First-principles data

[HSE06] Np1 O12 Sc6 [No. 148]: calculated minimum direct energy gap = 4.04 eV, calculated Eg (with SOC) = 3.67 eV
[r²SCAN] Sr2Cu2ZrSe5 [C2/m]: calculated minimum direct energy gap = 0.35 eV
[HSE06] Ge2 Hf1 O6 [No. 15]: calculated minimum direct energy gap = 6.00 eV, calculated Eg (with SOC) = 5.99 eV, mass density = 5.48 g/cm3, energy relative to competing phases = 25 meV atom⁻¹
[r²SCAN+rVV10] Cu2 S1 Si1 Te3 Zn1 [No. 8], (0 0 1) slab: surface energy γ = 0.54 J/m^2
[r²SCAN] Nb4 Si1 Zn1 [No. 124]: ΔEf = -0.34 eV/atom
[r²SCAN+U] Cu3MgFe2O8 [C2/m]: ΔEf = -1.23 eV/atom
[r²SCAN] Mg1 O4 Zn3 [No. 8]: calculated minimum direct energy gap = 1.81 eV [expt.: Mg0.25Zn0.75O (alloy, wurtzite, P63mc): band gap = 3.8 eV (film, 300 K, optical absorption)]
[TASK] NaBa2Nb5O15 [P4bm]: calculated Eg = 3.50 eV [expt.: NaBa2Nb5O15 (Cmm2): band gap = 3.47 eV (single crystal, indirect, undoped polydomain crystal, grown from Na-poor composition, optical absorption)]
[Boltzmann equation in r²SCAN+U] NiMnSb2O6 [C2/c] (remark: without scattering by spins): ratio of maximum to minimum directional lattice thermal conductivity at 300 K from the Boltzmann transport equation with r2SCAN+U = 1.46, r2SCAN+U BTE phonon thermal conductivity κph in the direction of poorest heat conduction at 300 K = 4.11 W m⁻¹ K⁻¹, average lattice thermal conductivity at 300 K (r2SCAN+U) = 4.79 W m⁻¹ K⁻¹
[r²SCAN] Al12 Mg16 Zn1 [No. 217]: mass density = 2.28 g/cm3, energy relative to competing phases = 32 meV atom⁻¹, E_coh = 2.48 eV/atom, density of states at the Fermi level = 0.29 per eV per atom
[r²SCAN] Ca3InN3 [P63/m]: volume = 17.2 Å3/atom
[r²SCAN with independent particles and r²SCANh's gap] Tl2HgSiSe4 [I-42m], gap: own, wavelength: 589, thickness: 500: polarization anisotropy of the absorption onset = 0.18 eV, absorption coefficient at 589 nm = 0.23 per μm, theoretical maximum solar cell efficiency for a film 500 nm thick = 14.0 %, independent-particle electronic dielectric constant = 8.05
[HSE06] Se4 Sn1 Te1 Tl2 [No. 140]: calculated Eg = 0.69 eV
[r²SCAN] Co3 Th1 [No. 166] (remark: the magnetic order is undecided): site magnetic moment (max.) = 1.54 Bohr magnetons, μ_0M_s = 0.00 T, absolute value of the spin polarization at EF = 0.00 %, energy advantage of parallel spin alignment over the best alternative arrangement = -1 meV per magnetic atom
[HSE06] Cu2 Li1 P1 S4 [No. 121]: ΔEf = -0.63 eV/atom
[Boltzmann equation in r²SCAN, with Cd's mass set to 65] CuCdGaS3 [Cm], temperature: 300, mass of: Cd, mass: 65.0: average lattice thermal conductivity at 300 K (BTE, r2SCAN) with the atomic mass of one element changed = 6.72 W m⁻¹ K⁻¹, phonon thermal conductivity κph in the highest-κ direction at 300 K, from the Boltzmann equation with r2SCAN and a modified mass for one element = 7.70 W m⁻¹ K⁻¹, lattice thermal conductivity along the least conductive direction at 300 K (BTE, r2SCAN, one element's atomic mass modified) = 5.84 W m⁻¹ K⁻¹, ratio of maximum to minimum directional lattice thermal conductivity at 300 K from the Boltzmann transport equation with r2SCAN and an altered atomic mass for one element = 1.32, κ_lat (avg., isotopically pure, 300 K, r2SCAN-BTE, mass of one element modified) = 6.78 W m⁻¹ K⁻¹, mean fractional linewidth ⟨Γ/ω⟩ at T = 300 K from the phonon BTE (r2SCAN, one element assigned a different mass) = 2.77 %
[r²SCAN+rVV10] HgZn3Te4 [I-42m]: ΔEf = -0.44 eV/atom
[HSE06] Na1 S2 Si1 [No. 10]: calculated minimum direct energy gap = 2.75 eV
[r²SCAN] Cu3 Si2 Sr1 [No. 191]: bulk modulus B = 94 GPa
[Boltzmann equation in r²SCAN] Mg3 O4 Zn1 [No. 221]: fractional contribution of intermode tunnelling to κph at T = 300 K from the phonon Boltzmann equation in r2SCAN = 2.71 %, r2SCAN Boltzmann-transport lattice thermal conductivity anisotropy (highest/lowest direction) at 300 K = 1.00, κ_lat along the lowest-conductivity axis (T = 300 K, BTE, r²SCAN) = 22.95 W m⁻¹ K⁻¹, average frequency-normalised phonon linewidth at 300 K (Boltzmann transport, r2SCAN) = 1.51 %, directionally averaged lattice thermal conductivity κL at 300 K from the r2SCAN phonon BTE = 22.95 W m⁻¹ K⁻¹
[r²SCAN] Mo4 Nb1 [No. 166], (10-10) slab: vacuum work function = 3.92 eV
[r²SCAN] In2 P4 Sn1 Zn1 [No. 82]: bulk modulus B = 71 GPa
[HSE06] Ge1 K2 Mg1 Te4 [No. 121]: calculated Eg = 1.34 eV
[r²SCAN+rVV10] Ba4Ge2Te5Se3 [P1], (01-1) surface: surface energy γ = 0.31 J/m^2
[r²SCAN, for the best-conducting or the mean polarisation] In3 Mg6 Tl1 [No. 11], wavelength: 1240, thickness: 10: lowest plasmon energy (best-conducting or mean polarization) = 11.24 eV
[r²SCAN] F1 Mg5 O12 P3 [No. 176]: ΔEf = -2.89 eV/atom
[r²SCAN+rVV10] N4 Sr4 Ti1 [No. 2], (1 0 1) slab: surface energy γ = 1.02 J/m^2
[r²SCAN] Cu1 O8 W2 Y1 [No. 13]: volume = 12.2 Å3/atom [expt.: volume = 12.21 Å³/atom (diffraction)]
[r²SCAN] Sr4Ag3Zn [Pmm2]: ΔEf = -0.27 eV/atom
[HSE06] huntite-type neodymium gallium borate (remark: 4f levels left out): calculated Eg = 6.64 eV
[HSE06] R-niobium pentoxide: calculated minimum direct energy gap = 4.44 eV [expt.: Nb2O5 (orthorhombic, Pbam): band gap = 3.5 eV]
[r²SCAN] Ca2SiO4 [Imma]: bulk modulus B = 134 GPa [expt.: Ca2SiO4 (P21/c): bulk modulus = 103 GPa (powder)]